{"formula": "ReSSe", "sg": "R3m", "xc": "PBE+D3(BJ)", "cell volume per atom [A^3/atom]": 18}
{"formula": "BaNi2Sb2Ti", "sg": "R3m", "case": "+1% [0001] uniaxial strain", "xc": "MACE-MPA-0 (machine-learned potential)", "cell volume per atom [A^3/atom]": 23}
{"formula": "PtSSe", "sg": "C2/m", "case": "biaxially strained by -1.6% in the (001) plane", "xc": "PBE+D3(BJ)", "cell volume per atom [A^3/atom]": 18}
{"formula": "Al2GaInO6", "sg": "R3", "case": "6 GPa", "xc": "MACE-MPA-0+D3(BJ) (machine-learned potential)", "cell volume per atom [A^3/atom]": 10}
{"formula": "CaCr2O6Y", "sg": "Pmn21", "xc": "PBE+U", "cell volume per atom [A^3/atom]": 11}
{"formula": "S3SeSnV", "sg": "P21/m", "case": "+0.75% [001] uniaxial strain", "xc": "PBE+D3(BJ)", "cell volume per atom [A^3/atom]": 20}
{"formula": "ordered Nb0.5Ta0.5", "sg": "Cmmm", "xc": "PBEsol", "cell volume per atom [A^3/atom]": 18}
{"formula": "CoNiSi4", "sg": "P4/mmm", "case": "+0.75% uniaxial strain along [100]", "xc": "PBE", "cell volume per atom [A^3/atom]": 13}
{"formula": "MgSiAs2", "sg": "P3m1", "xc": "r²SCAN+D3(BJ)", "cell volume per atom [A^3/atom]": 24}
{"formula": "LuTaO4", "sg": "P2/c", "case": "-1.5% uniaxial strain along [100]", "experiment": "unstrained LuTaO4 (P2/c): volume 11.92 Å³/atom (diffraction)", "xc": "MACE-MPA-0 (machine-learned potential)", "remark": "doubtful: this method may have relaxed the cell to another structure than the given one", "cell volume per atom [A^3/atom]": 13}
{"formula": "Sn5Pb7Si4", "sg": "P3m1", "xc": "PET-OMAD-S (machine-learned potential)", "cell volume per atom [A^3/atom]": 33}
{"formula": "ordered Mo0.75W0.25S2", "sg": "Imm2", "xc": "MACE-MPA-0+D3(BJ) (machine-learned potential)", "cell volume per atom [A^3/atom]": 18}
{"formula": "BaKNbO6Zr", "sg": "F-43m", "xc": "r2SCAN", "cell volume per atom [A^3/atom]": 14}
{"formula": "Ge2N2O", "sg": "Cmc21", "experiment": "volume 13.68 Å³/atom (diffraction)", "xc": "PBE", "cell volume per atom [A^3/atom]": 14}
{"formula": "tetragonal tin monoxide", "case": "biaxially strained by +1% in the (001) plane", "experiment": "unstrained SnO (P4/nmm): volume 18.13 Å³/atom (296 K, diffraction)", "xc": "PBE+D3(BJ)", "cell volume per atom [A^3/atom]": 18}
{"formula": "Hg5SSe4", "sg": "I-4m2", "xc": "WC", "cell volume per atom [A^3/atom]": 29}
{"formula": "Mo2NbW2", "sg": "Fmmm", "case": "biaxially strained by -1% in the (100) plane", "xc": "PET-MAD-S 1.6 (machine-learned potential)", "cell volume per atom [A^3/atom]": 16}
{"formula": "WS3", "sg": "P4/ncc", "case": "at 1.5 GPa", "xc": "GFN1-xTB (tight binding)", "remark": "doubtful: it relaxed to a cell whose proportions differ from the given one's by over 8%", "cell volume per atom [A^3/atom]": 21}
{"formula": "cubic CsPbF3", "sg": "Pm-3m", "case": "-2% biaxial strain in the (001) plane", "experiment": "unstrained CsPbF3 (Pm-3m): volume 22.12 Å³/atom (diffraction)", "xc": "PBE", "cell volume per atom [A^3/atom]": 23}
{"formula": "CNNbTa", "sg": "Cm", "case": "1.5 GPa", "xc": "PET-OMAD-S (machine-learned potential)", "cell volume per atom [A^3/atom]": 11}
{"formula": "Ge2Pt6Si", "sg": "P-6", "case": "biaxially strained by -2.4% in the (11-20) plane", "xc": "r2SCAN", "cell volume per atom [A^3/atom]": 15}
{"formula": "CsF6KPt", "sg": "F-43m", "case": "+1% [111] uniaxial strain", "xc": "PBE", "cell volume per atom [A^3/atom]": 20}
{"formula": "cubic perovskite Cl3CsHg", "case": "+0.75% [110] uniaxial strain", "experiment": "unstrained Cl3CsHg (Pm-3m): volume 32.20 Å³/atom (diffraction)", "xc": "PBE", "cell volume per atom [A^3/atom]": 32}
{"formula": "Ga5AlP3As3", "sg": "Pm", "case": "+1.2% biaxial strain in the (010) plane", "xc": "PBE", "cell volume per atom [A^3/atom]": 23}
{"formula": "ordered GaTe0.5Se0.5", "sg": "P3m1", "xc": "PET-MAD-S 1.6+D3(BJ) (machine-learned potential)", "cell volume per atom [A^3/atom]": 27}
{"formula": "ZrSiO4 (zirconium silicate)", "sg": "P63mc", "experiment": "ZrSiO4 (I41/amd): volume 10.94 Å³/atom (diffraction)", "xc": "PET-OMat-S (machine-learned potential)", "cell volume per atom [A^3/atom]": 24}
{"formula": "TiO2-II", "sg": "Pbcn", "experiment": "TiO2 (P42/mnm): volume 10.39 Å³/atom (300 K, diffraction)", "xc": "PET-OMat-S (machine-learned potential)", "cell volume per atom [A^3/atom]": 11}
{"formula": "CGe2Si", "sg": "P-6m2", "case": "2 GPa", "xc": "rev-vdW-DF2", "cell volume per atom [A^3/atom]": 18}
{"formula": "CN4Ti4V", "sg": "Immm", "case": "biaxially strained by -0.5% in the (001) plane", "xc": "GFN1-xTB (tight binding)", "cell volume per atom [A^3/atom]": 9}
{"formula": "FeLaO2S", "sg": "P4/mmm", "xc": "PET-OMat-S (machine-learned potential)", "cell volume per atom [A^3/atom]": 15}
{"formula": "ScMoAs2", "sg": "P-6m2", "case": "at 7.5 GPa", "xc": "PET-OMat-S (machine-learned potential)", "cell volume per atom [A^3/atom]": 18}
{"formula": "NbReSTe3", "sg": "P3m1", "xc": "vdW-DF-cx", "cell volume per atom [A^3/atom]": 24}